{"formula": "La₂IrO₆", "sg": "P2₁/c", "xc": "Boltzmann equation in r²SCAN", "remark": "without scattering by spins", "ratio of the best direction's lattice thermal conductivity to the worst's at 300 K by the Boltzmann equation in r2SCAN": 1.30, "lattice thermal conductivity in its worst direction at 300 K by the Boltzmann equation in r2SCAN [W/(m K)]": 2.77, "mean lattice thermal conductivity at 300 K by the Boltzmann equation in r2SCAN [W/(m K)]": 3.08, "mean lattice thermal conductivity in r2SCAN at 300 K in grains of 50 nm [W/(m K)]": 1.8}
{"formula": "zircon-type GdVO₄", "xc": "Boltzmann equation in r²SCAN", "remark": "without scattering by spins", "ratio of the best direction's lattice thermal conductivity to the worst's at 300 K by the Boltzmann equation in r2SCAN": 1.24, "lattice thermal conductivity in its worst direction at 300 K by the Boltzmann equation in r2SCAN [W/(m K)]": 7.51, "mean lattice thermal conductivity in r2SCAN at 300 K [W/(m K)]": 8.1, "experiment": "thermal conductivity = 10.5 W/(m K) (along c, 295 K, quasi-one-dimensional flash method)"}
{"formula": "ZrTiRu₂Rh₂Al₂", "sg": "I4̄2d", "xc": "Boltzmann equation in r²SCAN", "remark": "without scattering by electrons", "ratio of the best direction's lattice thermal conductivity to the worst's at 300 K by the Boltzmann equation in r2SCAN": 1.12, "lattice thermal conductivity in its worst direction at 300 K by the Boltzmann equation in r2SCAN [W/(m K)]": 16.44, "mean lattice thermal conductivity in r2SCAN at 300 K [W/(m K)]": 17.7}
{"formula": "Y₃RuO₆", "sg": "R3̄", "xc": "Boltzmann equation in r²SCAN", "remark": "without scattering by spins", "ratio of the best direction's lattice thermal conductivity to the worst's at 300 K by the Boltzmann equation in r2SCAN": 1.34, "lattice thermal conductivity in its worst direction at 300 K by the Boltzmann equation in r2SCAN [W/(m K)]": 6.23, "mean lattice thermal conductivity at 300 K by the Boltzmann equation in r2SCAN [W/(m K)]": 7.64}
{"formula": "Sn₇GeO₁₆", "sg": "Immm", "xc": "Boltzmann equation in r²SCAN", "ratio of the best direction's lattice thermal conductivity to the worst's at 300 K by the Boltzmann equation in r2SCAN": 1.17, "lattice thermal conductivity in its worst direction at 300 K by the Boltzmann equation in r2SCAN [W/(m K)]": 24.61, "mean width of the phonons, as a share of their frequency, at 300 K by the Boltzmann equation in r2SCAN [%]": 0.86, "mean lattice thermal conductivity at 300 K by the Boltzmann equation in r2SCAN [W/(m K)]": 26.28, "mean lattice thermal conductivity in r2SCAN at 300 K in grains of 20 nm [W/(m K)]": 7.7}
{"formula": "GdNbO4", "sg": "C2/c", "xc": "Boltzmann equation in r²SCAN", "remark": "without scattering by spins", "ratio of the best direction's lattice thermal conductivity to the worst's at 300 K by the Boltzmann equation in r2SCAN": 1.34, "lattice thermal conductivity in its worst direction at 300 K by the Boltzmann equation in r2SCAN [W/(m K)]": 3.85, "mean lattice thermal conductivity in r2SCAN at 300 K [W/(m K)]": 4.63}
{"formula": "GaRuO4", "sg": "P21/c", "xc": "Boltzmann equation in r²SCAN", "remark": "without scattering by spins", "ratio of the best direction's lattice thermal conductivity to the worst's at 300 K by the Boltzmann equation in r2SCAN": 1.36, "lattice thermal conductivity in its worst direction at 300 K by the Boltzmann equation in r2SCAN [W/(m K)]": 14.96, "mean lattice thermal conductivity at 300 K by the Boltzmann equation in r2SCAN [W/(m K)]": 17.02}
{"formula": "ReGaGe", "sg": "I4mm", "xc": "Boltzmann equation in r²SCAN", "ratio of the best direction's lattice thermal conductivity to the worst's at 300 K by the Boltzmann equation in r2SCAN": 1.10, "lattice thermal conductivity in its worst direction at 300 K by the Boltzmann equation in r2SCAN [W/(m K)]": 15.16, "mean width of the phonons, as a share of their frequency, in r2SCAN at 300 K [%]": 0.6, "mean lattice thermal conductivity at 300 K by the Boltzmann equation in r2SCAN [W/(m K)]": 16.18}